First-principles data

Within r2SCAN, K5Ti3ON5 (No. 5) is found to have a mean atomic volume of 19.2 Å3/atom.

V2Mo2O11 (Pmn21) was studied in r2SCAN, where its theoretical density equals 3.87 g cm⁻³, its signed distance to the hull of all other phases (positive above) equals 31 meV per atom and its atomization energy per atom equals 5.69 eV per atom.

Within HSE06, Au2ScInO4 (No. 164) is found to have a calculated smallest direct gap of 2.91 eV, a calculated energy gap including spin-orbit interaction of 1.29 eV, a theoretical density of 8.98 g cm⁻³ and a signed distance to the hull of all other phases (positive above) of 23 meV per atom.

LiRe2Al (P4mm) was studied in PBEsol, where its shear modulus equals 113 GPa and its Young's modulus E equals 278 GPa.

CaPrGe3 (Cmcm) was studied in r2SCAN, where its theoretical density equals 5.59 g cm⁻³, its signed distance to the hull of all other phases (positive above) equals 51 meV per atom and its electronic DOS g(EF) equals 0.46 per eV per atom.

Within HSE06, Sr4Ru2O9 (No. 150) is found to have a calculated smallest direct gap of 2.76 eV.

Within r²SCAN+rVV10, BaAc5Sb2Te3S (P4/mmm) is found to have a bulk modulus K of 55 GPa.

Nb4Pb2C3 (No. 164) was studied in r²SCAN+rVV10, where its ΔEf equals -0.47 eV per atom.

Y6AgBi2 (No. 189) was studied in r2SCAN, where its calculated band gap equals 0.00 eV.

As measured, Ag2Te (P21/c) has a band gap of 0.05 eV. β-Ag2Te (P21/c) was studied in r²SCAN+rVV10, where its calculated band gap equals 0.28 eV.

Within r²SCAN+U+rVV10, CuReO4 (P2/c) is found to have a mean atomic volume of 11.0 Å3/atom.

Fe2Co(103) (No. 123) was studied in r2SCAN, where its work function equals 4.90 eV.

TiCu4 (I4/m) was studied in r2SCAN, where its mean atomic volume equals 12.4 Å3/atom.

Be2SnSiAs4(100) (No. 82) was studied in r2SCAN, where its surface formation energy equals 0.95 J/m².

Cs3K(TeO3)2 (No. 2) was studied in r²SCAN+rVV10, where its magnetic moment per atom equals 0.00 Bohr magnetons per atom.

ordered BeTe0.5S0.5 (No. 33) was studied in HSE06, where its calculated smallest direct gap equals 3.66 eV.

Within r²SCAN+rVV10, Ba2ScSbO3 (No. 129) is found to have a theoretical density of 5.64 g cm⁻³, a signed distance to the hull of all other phases (positive above) of 59 meV per atom, an atomization energy per atom of 5.66 eV per atom and an electronic DOS g(EF) of 0.15 per eV per atom.

Li2MgGeTe4 (No. 31) was studied in r2SCAN, where its ΔEf equals -0.73 eV per atom.

Within r²SCAN+rVV10, Na4(BH4)3Br (No. 111) is found to have a ΔEf of -0.53 eV per atom.

Within r2SCAN, ordered Hf0.25Zr0.75C(100) (No. 221) (remark: on the HfZrC2 side of (100)) is found to have an activation barrier Ea for dissociative adsorption of NH3(g) calculated with the r2SCAN functional of 0.00 eV.

Within the study of a defect (r²SCAN, against HSE06's band edges), a substitutional aluminum impurity at the titanium site (Al_Ti) in tetragonal strontium titanium oxide (No. 140) is found to have a defect formation energy for a midgap Fermi level, minimized over the allowed atomic chemical potentials of -0.23 eV.

Within r2SCAN, CuV(PO4)2 (P21/m) (remark: the magnetic order is undecided) is found to have a magnetic moment per atom of 0.00 Bohr magnetons per atom.

Within r²SCAN+rVV10, against HSE06's band edges, In on Sn's site in RhSnBr5 (P21) (remark: relaxed again to a volume 8% smaller than its try's) is found to have an EC − ED of 1.33 eV, an acceptor ionisation energy (EA − EV) of 1.38 eV, a depth of the defect's deepest level from the nearer band edge of 1.33 eV, an acceptor-related emission peak energy of 1.38 eV and a classical capture barrier of 3.70 eV.

Within r2SCAN, LaAl4 (No. 139) is found to have a shear modulus of 29 GPa and a Young's modulus E of 77 GPa.

Within r²SCAN+U, Cu2TiO3 (No. 12) is found to have a signed distance to the hull of all other phases (positive above) of 80 meV per atom.

Within r2SCAN, Ta3C2 (No. 186) is found to have a ΔEf of -0.66 eV per atom.

Within r²SCAN+rVV10, InSb2Te4 (R-3m) is found to have an interlayer sliding barrier of 2.42 meV Å⁻² and a sliding barrier ΔE_slide (larger value if there are two inequivalent gaps) of 2.42 meV Å⁻².

Within r²SCAN+rVV10, germanium ditelluride (GeTe2) (No. 164) is found to have a theoretical density of 6.69 g cm⁻³, a signed distance to the hull of all other phases (positive above) of 98 meV per atom, an atomization energy per atom of 2.97 eV per atom and an electronic DOS g(EF) of 0.50 per eV per atom.

PbGe7O16 (C2) (no spin) was studied in HSE06, where its calculated band gap equals 4.15 eV.

ZnBe3Te4 (P63mc) was studied in r2SCAN, where its magnetic moment per atom equals 0.00 Bohr magnetons per atom.

K2ZnZrSe3S (No. 8) was studied in r²SCAN+rVV10, where its mean atomic volume equals 25.4 Å3/atom.

Within r2SCAN, interstitial hydrogen (H_i) in LaRh2P2 (No. 129) is found to have a change in total magnetic moment of the cell on adding one H atom of 1.19 μ_B.